{"formula": "trigonal W2TiSi2C5", "sg": "P3m1", "xc": "PET-MAD-S 1.6 (machine-learned potential)", "polycrystalline shear modulus in the Voigt-Reuss-Hill approximation [GPa]": 87.31, "E_Hill [GPa]": 229.3, "C11 [GPa]": 313.6, "C12 [GPa]": 107.4, "C13 [GPa]": 151.2, "C33 [GPa]": 433.7}
{"formula": "perovskite potassium zinc fluoride", "sg": "Pm-3m", "xc": "PET-OMAD-S (machine-learned potential)", "polycrystalline shear modulus in the Voigt-Reuss-Hill approximation [GPa]": 36.27, "E_Hill [GPa]": 94.01, "C11 [GPa]": 134.1, "C12 [GPa]": 48.13, "C44 [GPa]": 32.36, "VRH Poisson's ratio": 0.296, "measured": "shear modulus 39.2 GPa (Voigt average of measured elastic constants), C11 134.5 GPa, C12 52.7 GPa, C44 38.1 GPa, Poisson's ratio 0.289 (perovskite, 295 K, Hill average of measured single-crystal constants, ultrasonic pulse)"}
{"formula": "MgSnPAs", "sg": "I212121", "xc": "PET-OMAD-S (machine-learned potential)", "polycrystalline shear modulus in the Voigt-Reuss-Hill approximation [GPa]": 22.71, "E_Hill [GPa]": 59.56, "VRH Poisson's ratio": 0.311, "speed of sound (longitudinal, polycrystalline) [km/s]": 4.577, "aggregate shear-wave velocity V_S [km/s]": 2.396, "elastic-constant Debye temperature T_D [K]": 268.9}
{"formula": "orthorhombic V3Co6ZnGa2", "sg": "Immm", "xc": "PET-OMat-S (machine-learned potential)", "polycrystalline shear modulus in the Voigt-Reuss-Hill approximation [GPa]": 98.91, "E_Hill [GPa]": 254.4, "ω_max(Γ) of the simulation cell [cm⁻¹]": 284.6, "enthalpy of mixing ΔH_mix from the Fm-3m end members VCo2Ga and VCo2Zn [meV atom⁻¹]": 1.290, "VRH Poisson's ratio": 0.286, "speed of sound (longitudinal, polycrystalline) [km/s]": 6.312}
{"formula": "tetragonal Y3Ru2Cu", "sg": "P4/mmm", "xc": "PET-OMat-S (machine-learned potential)", "polycrystalline shear modulus in the Voigt-Reuss-Hill approximation [GPa]": 35.61, "E_Hill [GPa]": 94.46, "C11 [GPa]": 164.5, "C12 [GPa]": 60.30, "C13 [GPa]": 59.84, "C33 [GPa]": 131.7}
{"formula": "trigonal YSn2N3", "sg": "P-3m1", "xc": "PET-OMat-S (machine-learned potential)", "polycrystalline shear modulus in the Voigt-Reuss-Hill approximation [GPa]": 40.86, "E_Hill [GPa]": 111.2, "C11 [GPa]": 219.8, "C12 [GPa]": 102.7, "C13 [GPa]": 82.18, "C33 [GPa]": 222.1}
{"formula": "Hf2Nb2CN", "sg": "Cmmm", "xc": "PET-OMAD-S (machine-learned potential)", "polycrystalline shear modulus in the Voigt-Reuss-Hill approximation [GPa]": 105.8, "E_Hill [GPa]": 271.3, "VRH Poisson's ratio": 0.283, "speed of sound (longitudinal, polycrystalline) [km/s]": 5.685, "aggregate shear-wave velocity V_S [km/s]": 3.129, "elastic-constant Debye temperature T_D [K]": 425.1}
{"formula": "rhombohedral TaNbCuAl3", "sg": "R3m", "xc": "PET-OMAD-S (machine-learned potential)", "polycrystalline shear modulus in the Voigt-Reuss-Hill approximation [GPa]": 100.4, "E_Hill [GPa]": 245.4, "C11 [GPa]": 276.8, "C12 [GPa]": 71.56, "C13 [GPa]": 80.34, "C33 [GPa]": 307.8}